We ran HSE06@PBE on zinc-blende AlAs in F-43m and found that its calculated VBM–CBM gap is 2.14 eV. Measurements on it find a band gap of 2.16 eV (cubic, indirect).
We ran DFT-PBE on the (001) surface plane of wolframite-type scandium tantalate (10.2 Å film) and found that its calculated VBM–CBM gap is 3.29 eV.
We ran DFT-PBEsol on the (100) surface plane of tetragonal Li2PbGeS4 in I-42m (6.5 Å film) and found that its calculated VBM–CBM gap is 2.09 eV. In experiments on bulk Li2PbGeS4 (tetragonal, I-42m), the band gap is 2.41 eV.
When the (11-20) surface plane of wurtzite aluminum antimonide in P63mc (6.5 Å film) is calculated with DFT (r2SCAN), the calculated VBM–CBM gap is 0.69 eV. In experiments on bulk AlSb (F-43m), the band gap is 1.6 eV.
We ran WC on TaMo in Pm-3m and found that its calculated VBM–CBM gap is 0.00 eV.
We ran DFT (r2SCAN) on the (001) surface of TiSiO4 in P2/c (8.9 Å film) and found that its calculated VBM–CBM gap is 2.06 eV.
We ran RPBE on the (010) surface plane of monoclinic yttrium tantalate in P21/c (4.9 Å film) and found that its calculated VBM–CBM gap is 4.46 eV. Measurements on bulk YTaO4 (phase not stated) find an optical gap of 5.2 eV (luminescence excitation spectrum).
When the (10-10) surface plane of rhombohedral Nb2CN in R-3m (5.4 Å film) is calculated with DFT-PBE, the calculated VBM–CBM gap is 0.00 eV.
We ran DFT-PBEsol on the (110) surface of ZrTiGe2Si2 in F222 (4.3 Å film) and found that its calculated VBM–CBM gap is 0.00 eV.
We ran DFT (LDA) on the (010) surface plane of monoclinic GaAl3As3Sb in Cm (4.1 Å film) and found that its calculated VBM–CBM gap is 1.59 eV.
We ran r²SCAN+D4 on BiSbSeTe2 in R3m and found that its calculated VBM–CBM gap is 0.38 eV.
We ran DFT (r2SCAN) on cubic TaSTe in F-43m and found that its calculated VBM–CBM gap is 0.00 eV.
When monoclinic SnGeSi2O8 in Pm is calculated with HSE06@PBE, the calculated VBM–CBM gap is 4.30 eV.
When the (10-10) surface plane of NiAs-type nickel antimonide (13.7 Å film) is calculated with DFT-PBE, the calculated VBM–CBM gap is 0.00 eV.
We ran HSE06@PBE on the (11-20) surface plane of trigonal MgZnSSe in P3m1 (10.1 Å film) and found that its calculated VBM–CBM gap is 3.40 eV.
When the (10-10) surface plane of trigonal silver subfluoride in P-3m1 (12.5 Å film) is calculated with MS2, the calculated VBM–CBM gap is 0.00 eV. Experimentally, bulk Ag2F (P-3m1) has a band gap of 0 eV (a metal, no gap).
When monoclinic BaSrZrTiO6 in Pm is calculated with DFT-PBE, the calculated VBM–CBM gap is 2.30 eV.
We ran DFT (r2SCAN) on trigonal Sn4CuAu3 in P-3m1 and found that its calculated VBM–CBM gap is 0.00 eV.
When a thin (001)-oriented layer of niobium monocarbide (about 9 Å thick) is calculated with DFT (LDA), the calculated VBM–CBM gap is 0.00 eV.
When orthorhombic AsPV2O8 in Amm2 is calculated with DFT-PBE, the calculated VBM–CBM gap is 0.00 eV.
We ran hybrid DFT (HSE06) on the (110) surface plane of rutile (titanium dioxide) (12.9 Å film) and found that its calculated VBM–CBM gap is 3.72 eV. In experiments on bulk TiO2 (P42/mnm), the band gap is 2.98 eV (powder, diffuse reflectance).
When trigonal AgCuCl2 in P3m1 is calculated with hybrid DFT (HSE06), the calculated VBM–CBM gap is 2.05 eV.
When a thin (0001)-oriented layer of germanium nitride (about 8 Å thick, with Sb for the outermost N) is calculated with DFT-PBE, the calculated VBM–CBM gap is 0.72 eV.
When Zn6WTeN8 in Pm is calculated with DFT-PBEsol, the calculated VBM–CBM gap is 1.14 eV.
We ran HSE06@PBE on a two-dimensional crystal of δ-gallium selenide in P63mc (3 layers) and found that its calculated VBM–CBM gap is 1.94 eV. Experiment gives GaSe (P63mc) a band gap of 3.5 eV (film, 1 layer, 77 K, scanning tunnelling spectroscopy).
When the (100) surface plane of tetragonal In2AlAs3 in I-4m2 (4.2 Å film) is calculated with GLLB-SC, the calculated VBM–CBM gap is 2.76 eV.
When the (111) surface plane of cubic MoCo3 in Pm-3m (6.1 Å film) is calculated with DFT (r2SCAN) (remark: doubtful), the calculated VBM–CBM gap is 0.00 eV.
When the (100) surface of Ru2GeSi in P21 (4.8 Å film) is calculated with DFT-PBE, the calculated VBM–CBM gap is 0.00 eV. In experiments on bulk RuSi0.5Ge0.5 (alloy, P213), the band gap is 0.2 eV (electrical transport).
We ran SCAN on tetragonal cupric oxide in P42/mmc and found that its calculated VBM–CBM gap is 0.00 eV.
When trigonal In2GaAl9N12 in P31m is calculated with HSE06@PBE, the calculated VBM–CBM gap is 3.30 eV.
When GaInAsBi in R3m is calculated with rSCAN, the calculated VBM–CBM gap is 0.00 eV.
When a two-dimensional crystal of trigonal HfSSe in P3m1 (1 layer) is calculated with PBE0@PBE, the calculated VBM–CBM gap is 2.22 eV.